According to r²SCAN, NaMgBN2 (space group I-4m2) (-0.75% uniaxial strain along [001]) has a V/N of 14.7 Å³ per atom.
According to MACE-MPA-0 (machine-learned potential), Mn₂Fe₄Al₃Sn₃ (space group Imm2) has a V/N of 16.9 Å³ per atom.
According to GGA-PBEsol, Li2BaCdSb2 (space group C2/m) has a V/N of 25.0 Å³ per atom.
At the OFR2 level, Hf₂GaN (space group R3m) shows a V/N of 15.1 Å³ per atom.
At the GGA-PBEsol level, In₅SnBiSb₂Te (space group P1) shows a V/N of 35.8 Å³ per atom.
At the HISS level, Sn₂AsS (space group R3̄m) shows a V/N of 23.5 Å³ per atom.
According to GGA-PBEsol, MgCdSSe (space group R3m) (-1.5% biaxial strain in the (0001) plane) has a V/N of 24.9 Å³ per atom.
According to r2SCAN+SOC, PdCu₄ (space group I4/m) (+2.25% uniaxial strain along [001]) has a V/N of 12.3 Å³ per atom. As measured, unstrained PdCu4 (P42/m) has a volume of 12.44 Å³/atom (diffraction).
At the r²SCAN level, AuInTe2 (space group I-42d) shows a V/N of 33.4 Å³ per atom.
According to GGA-PBEsol, Pd₉Mg₂Zn (space group P3̄m1) has a V/N of 14.7 Å³ per atom.
At the r2SCAN+rVV10 level, NaGaO2 (space group R-3m) shows a V/N of 10.1 Å³ per atom. In the lab, NaGaO2 (Pna21) shows a volume of 13.12 Å³/atom (diffraction).
According to r²SCAN, Y₄Al₃GaO₁₂ (space group P1̄) has a V/N of 10.4 Å³ per atom.
At the SevenNet-l3i5 (machine-learned potential) level, PdPtSb₂ (space group P3̄m1) shows a V/N of 21.5 Å³ per atom.
According to PET-MAD-S 1.6 (machine-learned potential), NaC (space group P-62m) has a V/N of 16.3 Å³ per atom. When NaC (I41/acd) is measured, the volume is 18.29 Å³/atom (diffraction).
At the revTPSS level, NbRu₅Al₄ (space group P4/mmm) shows a V/N of 13.8 Å³ per atom.
According to GFN1-xTB (tight binding), In₄BP₄As (space group I4̄m2) (at 1 GPa) has a V/N of 23.3 Å³ per atom.
According to HSE, HfZrSn (space group P4/nmm) has a V/N of 22.7 Å³ per atom.
According to HSE06+D3(BJ), monoclinic SiAs (at 1.5 GPa) has a V/N of 20.4 Å³ per atom.
At the r²SCAN level, Ti₄VC₄ (space group I4/m) shows a V/N of 11.0 Å³ per atom.
At the r2SCAN+D3(BJ)-ATM level, CdCl₂ (space group P3m1) shows a V/N of 25.0 Å³ per atom. Experiment gives CdCl2 (R-3m) a volume of 24.94 Å³/atom (diffraction).
According to HSE, HgMg₃Se₃Te (space group P3m1) (+2.4% biaxial strain in the (11-20) plane) has a V/N of 29.4 Å³ per atom.
According to GGA-PBEsol, PbSe2 (space group I4/mcm) (at 1.5 GPa) has a V/N of 25.5 Å³ per atom.
According to MACE-MPA-0 (machine-learned potential), NaICl₂ (space group P6₃/mmc) has a V/N of 34.8 Å³ per atom.
At the SevenNet-l3i5 (machine-learned potential) level, CdLa₂SiO₆ (space group R3̄) shows a V/N of 12.8 Å³ per atom.